Computed values

DFT (LDA) gives ZrMoS3Te (P3m1) an E_form of -0.92 eV/atom.
DFT-HSE06 gives orthorhombic W3MoNb6 (#38) a V/N of 16.8 Å³/atom.
HSE12s+SOC predicts that BaAgAu2Zn (I-4m2) has an average DOS within approximately ±0.2 eV of the Fermi level of 0.393 states/eV per atom.
SCAN0 gives InGa2N3 (P3m1) (on the lattice of InAl2N3) a calculated VBM–CBM gap of 2.85 eV.
MACE-MPA-0 (machine-learned potential) predicts that rhombohedral nickel carbide (#167) (uniaxial [11-20] strain of -1%) has a lowest optical phonon frequency at Γ (imaginary shown as negative) of 118.3 cm^-1.
DFT-r2SCAN predicts that ZnSF (C2) has a ⟨ε∞⟩ of 3.203 and a n_avg (long-wavelength limit, mean over directions) of 1.790.
DFT-HSE06 predicts that K2V2Br5Cl (Amm2) (on the lattice of Rb2V2Br5Cl) has a net spin moment of 0.60 μB per atom.
DFT (LDA) gives tetragonal rubidium tetrabromozincate (#139) a V/N of 30.4 Å³/atom. In the lab, Rb2ZnBr4 (Pna21) shows a volume of 35.64 Å³/atom (diffraction).
DFT-HSE06 predicts that NbNi5 (F-43m) (at 6 GPa) has a calculated VBM–CBM gap of 0.00 eV.
BLYP predicts that CaCu2SiS4 (I-42m) (+1.6% uniaxial strain along [100], other dimensions held) has a calculated VBM–CBM gap of 1.51 eV.
PET-OMAD-S (machine-learned potential) gives tetragonal Ga3InP2As2 (#115) (remark: without LO-TO splitting) a highest optical phonon frequency at Γ of 340 cm^-1.
HSE06+BSE gives wurtzite beryllium sulfide (#186) (biaxially strained by +1.5% in the (11-20) plane, cell otherwise fixed) (remark: doubtful: the reference from which the result counts may be unsound) an electron–hole binding energy of the lowest direct excitonic state of 0.306 eV.